When Ba2Zn2AsSbF2 (P4mm, No. 99) (-1% axial strain in the [100] direction) is calculated with DFT (r2SCAN) (remark: without LO-TO splitting), the top optical phonon is 263 cm-1.

When Ag2CuSn (Pmmm) is calculated with BEEF-vdW, the density of states within about 0.2 eV of the Fermi level is 0.320 states/eV per atom and the mean Fermi velocity is 10.90 10⁵ m/s.

We ran DFT (r2SCAN) on BaGeAs2O8 (C2/m, No. 12) (remark: without LO-TO splitting) and found that its top optical phonon is 934 cm-1.

When AgNCO (P21/m) is measured, a = 5.474, b = 6.378, c = 3.417 Å (neutron powder diffraction, on the paper's own axes) and the density is 4 g/cm³ (293 K). When AgNCO (P21/m, No. 11) is calculated with r²SCAN+D3(BJ), the lattice constant a is 3.280 Å, the lattice constant b is 6.143 Å, the lattice constant c is 5.595 Å, the density is 4.420 g/cm³, the mean distance to the nearest neighbour is 1.425 Å and the β of the conventional cell is 92.61 °.

We ran hybrid DFT (HSE06) on RbKAuAs (Ama2, No. 40) and found that its theoretical band gap is 1.61 eV.

When HfTiTaPd (P4mm, No. 99) is calculated with SOGGA11, the theoretical band gap is 0.00 eV.

As measured, GaP (F-43m) has a volume of 20.24 Å³/atom (diffraction). When rocksalt GaP (Fm-3m, No. 225) is calculated with DFT (r2SCAN), the volume is 16.8 Å³/atom.

We ran DFT (PBEsol) on In2Al2PSb3 (R3m) and found that its volume is 29.4 Å³/atom.

When ScHfMo4 (F-43m) (at 5 GPa) is calculated with optB88-vdW, the density of states within about 0.2 eV of the Fermi level is 0.749 states/eV per atom.

When Y3MgPt4Sb4 (P-43m, No. 215) is calculated with PET-OMAD-S (machine-learned potential), the bulk modulus is 103 GPa.

We ran DFT (PBEsol) on Cu3NiAl8 (Pm-3m, No. 221) and found that its lowest optical phonon at the zone centre (negative if imaginary) is 158.8 cm⁻¹.

We ran hybrid DFT (HSE06) on TiNi6P4 (P-6m2, No. 187) (remark: doubtful: it includes the strain energy of another functional's geometry) and found that its energy of formation is -0.65 eV/atom.

We ran DFT (r2SCAN) on CaMgAg (I4mm, No. 107) and found that its resistivity from phonons at 300 K (in the basal plane) is 13.44 μΩ cm, its resistivity from phonons at 300 K (along c) is 17.21 μΩ cm, its electron-phonon coupling constant λ is 0.307 and its electrons' mean free path at 300 K is 11.60 nm.

We ran DFT (PBEsol) on CsVP2 (Fd-3m, No. 227) (remark: without LO-TO splitting) and found that its top optical phonon is 519 cm-1.

When LaO (Fm-3m) is measured, the electron–phonon coupling constant is 0.68 (polycrystal, by McMillan's formula, McMillan equation). When LaO (Fddd, No. 70) is calculated with DFT (PBEsol) (remark: doubtful), the electron-phonon coupling constant λ is 0.188 and the electrons' mean free path at 300 K is 9.322 nm.

When Hf3C2N (P-3m1, No. 164) is calculated with DFT (r2SCAN), the density of states within about 0.2 eV of the Fermi level is 0.148 states/eV per atom, the Drude plasma energy (mean over directions) is 5.472 eV, the Drude plasma energy (in the basal plane) is 5.985 eV, the Drude plasma energy (along c) is 4.266 eV, the resistivity times mean free path, ρλ (mean over directions) is 16.16 10⁻¹⁶ Ω m² and the resistivity times mean free path, ρλ (in the basal plane) is 13.53 10⁻¹⁶ Ω m².